Computed values

When Pb2O3 (lead sesquioxide) [P21/c] is calculated with revPBE, the formation energy is -0.8 eV/atom. Experimentally, it has a formation enthalpy of -491.7 kJ/mol, or -1.019 eV/atom (298 K).
We ran HSE06 on pyrite-type zinc disulfide and found that its formation energy is -0.5 eV/atom.
When Cs2CdGe3S8 [P212121] is calculated with PBEsol, the formation energy is -0.7 eV/atom.
We ran MS2 on hexagonal tantalum diboride and found that its formation energy is -0.6 eV/atom. In the lab, it shows a formation enthalpy of -194.7 kJ/mol (298 K, calorimetry).
When rock-salt cesium fluoride [Fm-3m] is calculated with r2SCAN, the formation energy is -2.9 eV/atom. Experimentally, it has a formation enthalpy of -130.3 kcal/mol (298 K).
We ran r2SCAN+D3 on PrNi [Cmcm] and found that its formation energy is -0.2 eV/atom. As measured, it has a formation enthalpy of -56.2 kJ/mol (CrB type).
We ran B3LYP on CrF2 (chromium(II) fluoride) [P21/c] and found that its formation energy is -2.9 eV/atom. As measured, it has a formation enthalpy of -181 kcal/mol (single crystal, 298 K).
When rock-salt HfC [Fm-3m] is calculated with BEEF-vdW, with its ensemble's spread, the formation energy is -0.9 eV/atom. When it is measured, the formation enthalpy is -52.3 kcal/mol, or -1.13 eV/atom (298 K).